compound & symmetry & system & theory & remark & computed electronic band gap [eV] & experimental value \\
\hline
ordered Hf0.5Ti0.5SeTe & Pm & +1% equibiaxial strain in (100) & HISS & doubtful & 0.21 & - \\
Ba2Co3IrAs4 & C222 & - & DFT-PBEsol & doubtful: it relaxed to a cell whose proportions differ from the given one's by over 8% & 0.00 & - \\
delafossite AgAlO2 & R-3m & - & QSGW & - & 3.63 & optical gap = 3.6 eV (powder, diffuse reflectance) \\
MoRuNiAl & F-43m & using the TiRuNiAl cell parameters & DFT-PBEsol & - & 0.00 & - \\